Ti2ZnN (P63/mmc) by HSE12s → density of states within about 0.2 eV of the Fermi energy 0.354 states/eV per atom
Sr2Al3Ga5S14 (P1) by r2SCAN → formation enthalpy -1.26 eV/atom
ordered InSe0.5S0.5 (P3m1) by MACE-MPA-0+D3(BJ) (machine-learned potential) → lowest optical phonon frequency at Γ (imaginary shown as negative) 18.90 1/cm
Mg2Zn3Te5 (Imm2) by HSE06 (remark: doubtful: it includes the strain energy of another functional's geometry) → formation enthalpy -0.78 eV/atom
TaCuZn2 (P4/mmm) by PET-OMAD-S (machine-learned potential) → lowest optical phonon frequency at Γ (imaginary shown as negative) 110.6 1/cm
ZrRu2Si (Fm-3m), at the lattice parameters of TiRu2Si by HSE06 → theoretical Eg^dir 1.212 eV
ordered Si0.1Ge0.9 (I-4m2), +1.6% uniaxial strain parallel to [110] by HSE06 → V/N 22.8 Å^3/atom
Cs2Na3LiSbAs (Pm) by PBEsol → isotropic aggregate VS 1.457 km/s, Debye temperature from elastic constants 149.5 K
MoN (P63/mmc), 6 GPa by vdW-DF-C09 → density of states within about 0.2 eV of the Fermi energy 0.380 states/eV per atom
Ir4Cu3 (R3) by r²SCAN+SOC → V/N 13.3 Å^3/atom
K2PdF3Cl (Amm2) by HSE06 → theoretical band-gap energy 3.47 eV
HfZr4WN6 (P3m1) by r²SCAN+SOC → V/N 11.6 Å^3/atom
TaIrGe (P-62m) by LDA → V/N 15.2 Å^3/atom
Ra2YMoO6 (Fm-3m) by PBEsol → density of states within about 0.2 eV of the Fermi energy 0.349 states/eV per atom, GH 82.17 GPa, VRH Young's modulus 208.3 GPa, elastic stiffness coefficient c11 287.9 GPa, elastic stiffness coefficient c12 79.84 GPa, elastic stiffness coefficient c44 70.14 GPa
Hf3C2F (P-3m1) by HSE06 → V/N 13.4 Å^3/atom
Mn (Pm-3n) by PBEsol → density of states within about 0.4 eV of the Fermi energy 1.631 states/eV per atom
CaBiS2Br (C2/m), +3% biaxial strain parallel to (010) by r2SCAN → V/N 28.9 Å^3/atom
CsKPdGe2 (P-6m2) by PBEsol → lowest optical phonon frequency at Γ (imaginary shown as negative) 21.85 1/cm
Hf4IrAu (P4/mmm), +2% uniaxial strain parallel to [001] by r2SCAN → theoretical band-gap energy 0.00 eV
La3GaO (Pm-3m) by PBEsol+SOC → density of states within about 0.4 eV of the Fermi energy 0.679 states/eV per atom
BaHgSe2 (Amm2), -1% uniaxial strain along [100] by r²SCAN+D3(BJ)+SOC → V/N 30.9 Å^3/atom [measured: unstrained BaHgSe2 (Pmc21): volume 30.76 Å³/atom (153 K, diffraction)]
Al5Ga (C2) by PBEsol → V/N 22.6 Å^3/atom
MnSn4 (Im-3m) by MACE-MPA-0 (machine-learned potential) → formation enthalpy 0.07 eV/atom
Ti2RuSi2 (Immm), +1.6% biaxial strain parallel to (001) by r2SCAN → lowest optical phonon frequency at Γ (imaginary shown as negative) 148.4 1/cm
Hf2NbGa (P4/mmm) by PET-OMAD-S (machine-learned potential) → elastic stiffness coefficient c11 126.5 GPa, elastic stiffness coefficient c12 135.2 GPa, elastic stiffness coefficient c13 89.79 GPa, elastic stiffness coefficient c33 151.2 GPa, elastic stiffness coefficient c44 59.74 GPa
Mg2Pb4Se5Te (P3m1) by r²SCAN+SOC → formation enthalpy -0.68 eV/atom
ZrGe (Cmcm), -3% biaxial strain parallel to (001) by PET-OMAD-S (machine-learned potential) → V/N 17.7 Å^3/atom
IrCoGeSi (Pmn21) by r2SCAN → ρ_calc 10.79 g/cm3, average nearest-neighbor distance 2.343 Å, unit-cell edge length a 3.166 Å, cell parameter along the b axis 5.480 Å, unit cell dimension c 6.245 Å, average of the 10 shortest interatomic distances from the Co site 2.611 Å
CaLa2Ga3 (P4/mmm), +1.2% uniaxial strain along [001] by BEEF-vdW → theoretical band-gap energy 0.00 eV
Ti4NbCo (P4/mmm), [001]–[100] shear strain: +4.5% by r2SCAN (remark: without LO-TO splitting) → maximum zone-center phonon frequency (no LO-TO splitting) 308 1/cm
Hf2PdCu3 (P4mm) by r²SCAN+D3(BJ)+SOC → V/N 15.1 Å^3/atom
CoGe2I6 (C2/m) by r²SCAN+rVV10 (remark: doubtful) → directional harmonic mean hole mass ⟨1/mh*⟩⁻¹ 0.560 m₀